Calculated properties

At the GGA-PBEsol level, wurtzite AlN co-doped with Li (12.5% of cation sites) and Si (25% of cation sites) (fully relaxed, single Al30Si12Li6N48 SQS) (remark: not checked against measurements) shows an a-axis length of 3.081 angstrom and a c-axis lattice constant of 4.932 angstrom.

At the GGA-PBEsol level, Rh (metallic rhodium) (space group Fm-3m) (held under 8 GPa hydrostatic compression) shows a unit cell dimension a of 3.748 angstrom. In the lab, Rh (fcc, Fm-3m) at ambient pressure shows a = 3.8 Å (298 K).

At the GGA-PBEsol level, layered hexagonal (held flat) AlN with B on 4.17% of the cation sites (clamped to the wurtzite phase's (0001) plane at +3% biaxial strain, one quasi-random Al46B2N48 cell) (remark: not checked against measurements) shows an a-axis length of 3.184 angstrom and a c-axis lattice constant of 4.313 angstrom.

At the RPBE level, WRh3 (space group P63/mmc) shows a unit cell dimension a of 5.5346 angstrom and a c lattice constant of 4.3942 angstrom. In experiments on it, a = 5.453, c = 4.35 Å (MgCd3 type, ordered by annealing at 1200 C, X-ray diffraction).

At the r2SCAN+rVV10 level, polar orthorhombic (Pca21) ZrO2 with Ba on 3.12% of the cation sites and Ta on 6.25% of the cation sites (stress-free, one quasi-random Zr29Ta2BaO64 cell) (remark: not checked against measurements) shows an a-axis length of 5.286 angstrom, a lattice parameter b of 5.077 angstrom and a c-axis lattice constant of 5.100 angstrom.

According to GGA-PBEsol, wurtzite AlN co-doped with Zn (8.33% of cation sites) and Hf (8.33% of cation sites) ((0001) thin film under 0% biaxial strain, one quasirandom Al40Zn4Hf4N48 supercell) (remark: not checked against measurements) has an a-axis length of 3.169 angstrom and a c-axis lattice constant of 5.011 angstrom.

At the GGA-PBEsol level, wurtzite AlN co-doped with Mg (12.5% of cation sites) and Hf (12.5% of cation sites) (fully relaxed, single Al36Mg6Hf6N48 SQS) (remark: not checked against measurements) shows an a-axis length of 3.217 angstrom and a c-axis lattice constant of 5.000 angstrom.

According to r2SCAN+rVV10, (Nd, H) co-doped anatase TiO2 (1 Nd_Ti + 1 H_i in 8 f.u.) (most stable configuration found, fully relaxed cell, P1 symmetry, ideal anatase axes with a ≤ b) (remark: not checked against measurements) has a unit-cell dimension a of 3.747 angstrom, a b of 3.748 angstrom, a c lattice parameter of 10.395 angstrom, a volume per f.u. of 36.47 Å3 and a max(abs(α − 90°), abs(β − 90°), abs(γ − 90°)) of 2.0 deg.

According to r²SCAN, Ge-substituted GaN in the rocksalt structure (cation-site occupancy: 18.8% Ge, 6.25% compensating vacancies) (fully relaxed, single Ga36Ge9N48 SQS) (remark: not checked against measurements) has an a-axis length of 4.210 angstrom.

At the LDA level, TiO2 (rutile phase, 8-f.u. supercell, 6 Ti replaced with Zr) (Cm (No. 8), one SQS, σij = 0, ideal rutile frame with a ≤ b) (remark: not checked against measurements) shows a unit-cell dimension a of 4.758 angstrom, a b of 4.758 angstrom, a c lattice parameter of 3.150 angstrom, a volume per f.u. of 35.66 Å3 and a max(abs(α − 90°), abs(β − 90°), abs(γ − 90°)) of 0.3 deg.

At the r2SCAN+rVV10 level, wz-AlN with a cation-site La concentration of 16.7% ((0001) thin film under +2% biaxial strain, one quasirandom Al40La8N48 supercell) (remark: not checked against measurements) shows an a-axis length of 3.310 angstrom and a c-axis lattice constant of 5.121 angstrom.

According to r2SCAN+rVV10, NaCl-type ZnO with 8.33% Li and 8.33% In substitution on the cation sublattice (fully relaxed, single Zn40Li4In4O48 SQS) (remark: not checked against measurements) has an a-axis length of 4.279 angstrom.

At the LDA level, wurtzite AlN co-doped with Ca (8.33% of cation sites) and Zr (8.33% of cation sites) ((0001) thin film under +3% biaxial strain, one quasirandom Al40Ca4Zr4N48 supercell) (remark: not checked against measurements) shows an a-axis length of 3.284 angstrom and a c-axis lattice constant of 4.855 angstrom.

According to GGA-PBEsol, LuSi (space group Cmcm) has a unit cell dimension a of 4.096 angstrom, a b of 10.1574 angstrom and a c lattice constant of 3.7213 angstrom. Measurements on it find a = 4.15, c = 3.75 Å (on the paper's own axes).

At the LDA level, rutile TiO2 with 1 Zr for Ti in 8 formula units ((110) film clamped to the lattice of RuO2, space group C2, the ideal rutile cell's axes a ≤ b) (remark: not checked against measurements; functionals give different space groups; for one orientation of the dopants) shows a unit-cell dimension a of 4.482 angstrom, a b of 4.482 angstrom, a c lattice parameter of 3.077 angstrom, a volume per f.u. of 30.91 Å3 and a max(abs(α − 90°), abs(β − 90°), abs(γ − 90°)) of 0.8 deg.

According to LDA, zinc blende Al0.75Sc0.25N with Be on 4.17% of the cation sites and O on 4.17% of the anion sites (stress-free, one quasi-random Al34Sc12Be2N46O2 cell) (remark: not checked against measurements) has an a-axis length of 4.444 angstrom.

At the LDA level, rs-GaN with 50 cation% Sc (fully relaxed, single Ga24Sc24N48 SQS) shows an a-axis length of 4.319 angstrom.

According to LDA, wurtzite AlN with Mg on 16.7% of the cation sites and Ta on 8.33% of the cation sites (stress-free, one quasi-random Al36Mg8Ta4N48 cell) (remark: not checked against measurements) has an a-axis length of 3.163 angstrom and a c-axis lattice constant of 4.986 angstrom.

At the LDA level, polar orthorhombic HfO2 (space group 29) with cation-site Sm at 12.5% and compensating O vacancies on 3.12% of the O sublattice (fully relaxed, single Hf28Sm4O62 SQS) (remark: not checked against measurements) shows an a-axis length of 5.205 angstrom, a lattice parameter b of 5.030 angstrom and a c-axis lattice constant of 5.079 angstrom.

At the HSE06 level, polar orthorhombic (space group No. 29) Hf0.5Zr0.5O2 co-substituted with La (6.25% of cation sites) and Ga (6.25% of cation sites) plus compensating O-site vacancies (3.12% of O sites) (fully relaxed, single Hf14Zr14La2Ga2O62 SQS) (remark: not checked against measurements) shows an a-axis length of 5.270 angstrom, a lattice parameter b of 5.052 angstrom and a c-axis lattice constant of 5.120 angstrom.

According to LDA, wurtzite GaN co-doped with Zn (25% of cation sites) and Ti (25% of cation sites) (fully relaxed, single Ga24Zn12Ti12N48 SQS) (remark: not checked against measurements) has an a-axis length of 3.192 angstrom and a c-axis lattice constant of 5.139 angstrom.

At the LDA level, Al0.75Sc0.25N with 18.8% cation-site Si doping compensated by 6.25% cation-site vacancies in the layered-hexagonal (h-BN-type) phase, layers held planar (fully relaxed, single Al24Sc12Si9N48 SQS) (remark: not checked against measurements) shows an a-axis length of 3.341 angstrom and a c-axis lattice constant of 4.195 angstrom.

At the GGA-PBEsol level, perovskite BaTiO3 with 1 Y for Ti and 1 Ta for Ti in 8 formula units (lowest arrangement found, stress-free, space group Cm, pseudocubic axes a ≤ b ≤ c) (remark: not checked against measurements) shows a unit-cell dimension a of 4.026 angstrom, a b of 4.026 angstrom, a c lattice parameter of 4.131 angstrom, a volume per f.u. of 66.95 Å3, an average cation–anion–cation bond angle between linked octahedra of 171.6 deg and a max(abs(α − 90°), abs(β − 90°), abs(γ − 90°)) of 0.2 deg.

At the LDA level, oxygen-deficient Al-doped rutile TiO2 (2 Ti-site Al and 1 O vacancy in 16 f.u.) (lowest arrangement found, (001) film at -1% biaxial strain, space group Fmm2, the ideal rutile cell's axes a ≤ b) (remark: not checked against measurements; the rutile cell can't hold a distortion that may lower it) shows a unit-cell dimension a of 4.491 angstrom, a b of 4.491 angstrom, a c lattice parameter of 2.932 angstrom, a volume per f.u. of 29.56 Å3 and a max(abs(α − 90°), abs(β − 90°), abs(γ − 90°)) of 1.1 deg.

At the HSE06 level, wurtzite AlN co-doped with Ga (8.33% of cation sites) and La (8.33% of cation sites) (fully relaxed, single Al40Ga4La4N48 SQS) (remark: not checked against measurements) shows an a-axis length of 3.182 angstrom and a c-axis lattice constant of 5.096 angstrom.

According to GGA-PBEsol, Ta2N (ditantalum nitride) (space group P-3m1) has a unit cell dimension a of 3.078 angstrom and a c lattice constant of 4.8244 angstrom. In experiments on it, a = 3.048, c = 4.918 Å (Mo2C type, pseudohexagonal).

At the r2SCAN+rVV10 level, orthorhombic Pca2₁ Hf0.5Zr0.5O2 ((011) thin film under 0% biaxial strain, one quasirandom Hf16Zr16O64 supercell) (remark: not checked against measurements) shows an a-axis length of 5.250 angstrom, a lattice parameter b of 5.041 angstrom and a c-axis lattice constant of 5.064 angstrom.

According to GGA-PBEsol, L12 Cu3Au (space group Pm-3m) has a unit cell dimension a of 3.7131 angstrom. As measured, Cu3Au (Pm-3m) has a = 3.743 Å (L1_2, 293 K).

At the RPBE level, Y2Rh3Ge (space group R-3m) shows a unit cell dimension a of 5.6405 angstrom and a c lattice constant of 12.0252 angstrom. In experiments on Y2Rh3Ge (R-3m), a = 5.552, c = 11.82 Å (X-ray diffraction).

At the r²SCAN level, orthorhombic Pca2₁ HfO2 ((011) epitaxial film, in-plane biaxial strain -2%) (remark: not checked against measurements) shows an a-axis length of 5.142 angstrom, a lattice parameter b of 5.034 angstrom and a c-axis lattice constant of 5.047 angstrom.

At the LDA level, polar orthorhombic (Pca21) ZrO2 with Ga on 6.25% of the cation sites and compensating vacancies on 1.56% of the O sites ((111) film at +2% biaxial strain, one quasi-random Zr30Ga2O63 cell) (remark: not checked against measurements) shows an a-axis length of 5.243 angstrom, a lattice parameter b of 5.038 angstrom and a c-axis lattice constant of 5.049 angstrom.

According to GGA-PBEsol, CaNi2P2 (space group I4/mmm) has a unit cell dimension a of 3.8613 angstrom and a c lattice constant of 9.2613 angstrom. In experiments on it, a = 3.916, c = 9.363 Å.